First-principles data

We ran r2SCAN meta-GGA on TiVW2 (Cmmm) and found that its atomic volume is 15 Å^3/atom. When LaNi (Cmcm) is calculated with vdW-DF-cx, the atomic volume is 22 Å^3/atom. We ran DFT (PBEsol) on HfO6Pb2Ti (P4mm) and found that its atomic volume is 13 Å^3/atom. When Nb3Cu2 (I4/mmm) is calculated with r2SCAN meta-GGA, the atomic volume is 16 Å^3/atom. In the lab, AlO4P (P3221) shows a volume of 12.88 Å³/atom (298 K, diffraction). We ran r2SCAN meta-GGA on AlO4P (Cmmm) and found that its atomic volume is 8 Å^3/atom. When ZrMo2AlN4 (P3m1) is calculated with DFT (PBEsol), the atomic volume is 12 Å^3/atom. When In5N3Sb2 (R-3m) is calculated with DFT (PBEsol), the atomic volume is 18 Å^3/atom. We ran r2SCAN meta-GGA on C3O8Si (C2) and found that its atomic volume is 10 Å^3/atom. We ran SCAN+rVV10 on O4S3Y4 (Amm2) and found that its atomic volume is 17 Å^3/atom. When C2Ta2Zr (Immm) is calculated with HSEsol, the atomic volume is 14 Å^3/atom. When N3Ti2Zr (R32) is calculated with r2SCAN+D3(BJ)-ATM, the atomic volume is 10 Å^3/atom. We ran mBEEF on BaN4Sn2Sr (I-4) and found that its atomic volume is 18 Å^3/atom. We ran PET-OMat-S (machine-learned potential) on PtNiSi4 (R-3m) and found that its atomic volume is 15 Å^3/atom. When AuS2Cl (C2221) is calculated with DFT-LDA (remark: doubtful: it relaxed to a cell whose proportions differ from the given one's by over 8%), the atomic volume is 22 Å^3/atom. We ran HSE06 hybrid DFT on Ir3Ru (Pm-3m) and found that its atomic volume is 14 Å^3/atom. Measurements on unstrained CuWO4 (P-1) find a volume of 11.10 Å³/atom (diffraction). We ran DFT (PBEsol) on monoclinic wolframite-type CuWO4 (P2/c) (+1% biaxial strain in the (010) plane) (remark: not the ground state) and found that its atomic volume is 11 Å^3/atom.